Computed values

compound & space group & system & functional & remark & top optical phonon [cm-1] & experiment \\
\hline
trigonal HfZrS$_{2}$Se$_{2}$ & P-3m1 & - & DFT (LDA) & without LO-TO splitting & 333 & - \\
Cu2AuAl & Fm-3m & at 5 GPa & DFT (r2SCAN) & without LO-TO splitting & 257 & - \\
cubic PbSrRu$_{2}$O$_{6}$ & Fm-3m & - & MACE-MPA-0 (machine-learned potential) & without LO-TO splitting & 644 & - \\
rocksalt calcium sulfide & - & ε$_{biax}$ = +2.4% in the (111) plane & DFT-PBE & without LO-TO splitting & 200 & unstrained CaS (Fm-3m): highest zone-centre phonon = 229 cm⁻¹ (single crystal, infrared reflection) \\
trigonal YAlN$_{2}$ & P3m1 & in the unit cell of InAlN$_{2}$ & PET-OMAD-S (machine-learned potential) & without LO-TO splitting & 782 & - \\
zincblende SiGe & - & - & DFT (r2SCAN) & without LO-TO splitting & 415 & Si0.5Ge0.5 (diamond-type random alloy, Fd-3m): highest zone-centre phonon = 490 cm⁻¹ (film, 300 K, Raman scattering) \\
orthorhombic MgPb$_{2}$S$_{2}$Se & Imm2 & - & MACE-MPA-0 (machine-learned potential) & without LO-TO splitting & 231 & - \\
trigonal In$_{5}$BN$_{6}$ & P31m & - & GFN1-xTB (tight binding) & without LO-TO splitting & 739 & - \\
hexagonal LiC$_{6}$ & P6/mmm & ε$_{biax}$ = -1.5% in the (0001) plane & DFT-PBEsol & without LO-TO splitting & 1531 & unstrained LiC6 (P6/mmm): highest zone-centre phonon = 1595 cm⁻¹ (Raman) \\
SrCaSn2O6 & I-42m & - & rigid-ion Morse (force field) & without LO-TO splitting & 862 & - \\
cubic Al$_{3}$Au & Pm-3m & - & PET-OMat-S (machine-learned potential) & without LO-TO splitting & 277 & - \\
InScAl2N4 & Cm & - & PET-OMAD-S (machine-learned potential) & without LO-TO splitting & 699 & - \\
hexagonal Ti$_{2}$SiGe & P-6m2 & ε$_{biax}$ = -0.8% in the (0001) plane & DFT (r2SCAN) & without LO-TO splitting & 403 & - \\
Zn4Se3Te & P3m1 & - & DFT-PBEsol & without LO-TO splitting & 236 & - \\
cinnabar-type mercury telluride & - & - & PET-OMat-S+D3(BJ) (machine-learned potential) & without LO-TO splitting & 167 & HgTe (zinc blende, F-43m): highest zone-centre phonon = 116 cm⁻¹ (film, 1.5 K, resonant Raman scattering) \\
NaCl-type lanthanum antimonide & - & - & PET-OMat-S (machine-learned potential) & without LO-TO splitting & 108 & - \\
orthorhombic CaGeCS & Pmm2 & - & DFT-PBE & without LO-TO splitting & 599 & - \\
tetragonal FeCo$_{2}$Pd & P4/mmm & - & PET-OMat-S (machine-learned potential) & without LO-TO splitting & 246 & - \\
anatase hafnium oxide & - & ε$_{biax}$ = -1% in the (001) plane & MACE-MPA-0+D3(BJ) (machine-learned potential) & without LO-TO splitting & 605 & unstrained HfO2 (P21/c): highest zone-centre phonon = 773 cm⁻¹ (Raman scattering) \\
K2NiF4-type Sr$_{2}$HfO$_{4}$ & - & - & DFT (r2SCAN) & without LO-TO splitting & 623 & - \\
hcp cadmium & P6$_{3}$/mmc & +2.25% [11-20] uniaxial strain & DFT-PBE & without LO-TO splitting & 86 & - \\
hcp Y & P63/mmc & - & DFT-PBEsol & without LO-TO splitting & 153 & - \\
hexagonal TiNbC$_{2}$ & P-6m2 & - & DFT-PBE & without LO-TO splitting & 676 & - \\
cubic strontium titanate & Pm-3m & - & DFT-PBEsol & without LO-TO splitting & 533 & highest zone-centre phonon = 546 cm⁻¹ (cubic perovskite, earlier experimental reports) \\